Crystal, Symmetry, Case, Method, Result, experimental value
SnGe4, Cm, "Sb substituting for Sn (site 2 of 2), 1 in 6", r2SCAN meta-GGA, density of states within about 0.4 eV of the Fermi level 0.130 states/eV per atom, -
Ca2SnO4, Pbam, "(100) surface, 8.6 Å film", r2SCAN meta-GGA, electron affinity 3.74 eV, -
orthorhombic SrSnO3, Pnma, "(001) surface, 8.7 Å film", PBEsol+D3(BJ), ionization potential 5.90 eV, "SrSnO3 (Pnma): ionisation energy 7.923 eV (film, 11 nm, in situ UPS)"
orthorhombic ordered TiGe₀.₅Si₁.₅, "C222, orthorhombic", "neutral Ge_Ti center (site 1 of 3), 24-atom cell, μi = μi(pure element)", GGA-PBEsol, defect formation energy 4.12 eV, -